DyZnPO (R-3m): calculated and measured properties

### Lattice constant a
| source | value | notes |
|---|---|---|
| DFT-PBEsol | 3.84 Å | calculated |
| expt. | 3.891 Å | - |

### Lattice constant c
| source | value | notes |
|---|---|---|
| DFT-PBEsol | 30.2 Å | calculated |
| expt. | 30.324 Å | - |